Calculated properties

crystal; symmetry; system; method; remark; result; observed
BaOCl; C2/m; -; r2SCAN+rVV10; -; computed minimum direct band gap 2.689 eV; -
C2N2S2Se; Pnma; under 1 GPa; r2SCAN+D3(BJ); -; volume per atom 18.0 Å^3/atom; C2N2S2Se (Pnma) at ambient pressure: volume 20.39 Å³/atom (diffraction)
Sr2Pd4As3Sb; P-4m2; -; optB88-vdW; doubtful: it includes the strain energy of another functional's geometry; ΔEf -0.75 eV/atom; -
beta-cristobalite silica; I-42d; ε_biax = -2.4% in the (100) plane; hybrid DFT (HSE06); -; "c-axis length 7.160 angstrom; mass per unit volume 2.267 g/cm3; average nearest-neighbor distance ⟨dNN⟩ 1.608 angstrom; minimum distance from O to its nearest neighbors 1.606 angstrom; longest O–X distance (X = first-shell neighbor) 1.610 angstrom"; "unstrained SiO2 (phase not stated): density 2.65 g/cm³ (crystalline); unstrained SiO2 (β-cristobalite, I-42d): a = 5.07, c = 7.17 Å"
AuGe4; P3121; -; DFT (PBEsol); -; volume per atom 19.3 Å^3/atom; -
cubic antiperovskite Ba3SnO; -; -; DFT (r2SCAN); -; "length of lattice vector a 5.464 angstrom; mass per unit volume 5.565 g/cm3; average nearest-neighbor distance ⟨dNN⟩ 2.958 angstrom"; a = 5.444 Å (single crystal, 295 K, single-crystal XRD)
Fe2Ni; Immm; ε_biax = +2% in the (010) plane, all other strains zero; BEEF-vdW; -; computed VBM–CBM gap 0.00 eV; -
Ca2Al3Ga5; Amm2; ε_biax = +1% in the (010) plane; optPBE-vdW; -; volume per atom 21.4 Å^3/atom; -
MnP-type zirconium monotelluride; -; +3% shear, axes [010] and [001]; OFR2; -; "D(E) averaged from about 0.2 eV below to about 0.2 eV above EF 0.410 states/eV per atom; elastic strain energy 3.345 meV/atom; stress in shear 1.474 GPa"; -
MnPd2Au; Fm-3m; -; TM; -; volume per atom 15.3 Å^3/atom; -
UNi5; F-43m; ε_biax = +3% in the (111) plane; DFT (r2SCAN); -; "elastic strain energy 21.90 meV/atom; mean in-plane stress σ∥ (positive = tensile) 8.994 GPa"; -
Zn3Hg5S8; Pm; using the Zn3Cd5S8 cell parameters; hybrid DFT (HSE06); -; computed minimum direct band gap 1.245 eV; -
HgN3 (mercurous azide); P21/c; under 2 GPa; optB88-vdW; -; computed minimum direct band gap 2.582 eV; -
Cu3ZnTe4; P-43m; -; DFT (r2SCAN); -; D(E) averaged from about 0.2 eV below to about 0.2 eV above EF 0.567 states/eV per atom; -
MgVO3; R-3; spins alternating (10-10) planes; HISS; -; volume per atom 9.8 Å^3/atom; MgVO3 (Cmmm): volume 13.88 Å³/atom (diffraction)
infinite-layer LaNiO2; -; uniaxial [001] strain of +2.4%; LDA+U; -; magnetic moment 0.23 Bohr magnetons per atom; -
AlIn2GaN4; I-4; -; DFT (PBEsol); -; volume per atom 13.0 Å^3/atom; -
BaMgNH; P63mc; -; r2SCAN+D3(BJ); -; ΔEf -0.57 eV/atom; -
LaIrPd; Imma; ε_biax = +3% in the (001) plane; DFT (r2SCAN); -; volume per atom 19.7 Å^3/atom; -
Ta2CoCu; I4/mmm; -; PET-OMat-S (machine-learned potential); -; "GH 60.34 GPa; isotropic Young's modulus in the Voigt–Reuss–Hill (VRH) scheme 163.6 GPa; elastic stiffness coefficient c11 222.3 GPa; elastic stiffness coefficient c12 175.1 GPa; elastic stiffness coefficient c13 164.9 GPa; elastic stiffness coefficient c33 250.8 GPa"; -
TiIr4Al3; P4/mmm; -; DFT (r2SCAN); -; computed VBM–CBM gap 0.00 eV; -
Zn3HgSe2Te2; Amm2; -; DFT (PBEsol); -; ΔEf -0.41 eV/atom; -
CdHg2Te3; P-3m1; -; optB88-vdW; doubtful: it includes the strain energy of another functional's geometry; ΔEf -0.09 eV/atom; -
Ca2NiN2; C2/m; -1% uniaxial strain along [010]; PBEsol+DMFT; -; "long-time d-shell moment in the paramagnet (maximum over sites) 0.060 μ_B; largest unscreened (instantaneous) d-shell local moment 1.042 μ_B"; -
C3H20N4O10; Fmm2; under 4 GPa; vdW-DF3-opt2; -; computed minimum direct band gap 5.166 eV; -
ZrTi2MoZn2; Cmmm; uniaxial [001] strain of +1.5%; MACE-MPA-0 (machine-learned potential); -; volume per atom 16.8 Å^3/atom; -
Rb4IrS4; C2/m; using the Cs4IrS4 cell parameters; DFT (PBEsol); -; magnetic moment 0.33 Bohr magnetons per atom; -
InTlF6; R-3; -; DFT (LDA); -; "GH 18.61 GPa; isotropic Young's modulus in the Voigt–Reuss–Hill (VRH) scheme 51.13 GPa; elastic stiffness coefficient c11 88.54 GPa; elastic stiffness coefficient c12 55.14 GPa; elastic stiffness coefficient c13 59.08 GPa"; -
TiAg3; Fm-3m; -; DFT (PBEsol); -; "D(E) averaged from about 0.2 eV below to about 0.2 eV above EF 0.890 states/eV per atom; mean Fermi speed 3.120 10⁵ m/s"; -
HfTaSTe3; P3m1; -; DFT (r2SCAN); doubtful: it includes the strain energy of another functional's geometry; ΔEf -0.80 eV/atom; -
Mn2FePtPd2; P4mm; -; DFT (r2SCAN); not the ground state; magnetic moment 2.11 Bohr magnetons per atom; -
CsKH2Cl4; I422; -; PET-MAD-S 1.6 (machine-learned potential); -; lowest optical phonon frequency at Γ (imaginary shown as negative) 38.71 1/cm; -